C4H4Mo2N2O6 (Pbca): theory against experiment

### Volume
| source | value | notes |
|---|---|---|
| r2SCAN+rVV10 | 10.92 Å³/atom | calculated |
| expt. | 10.90 Å³/atom | 293 K, diffraction |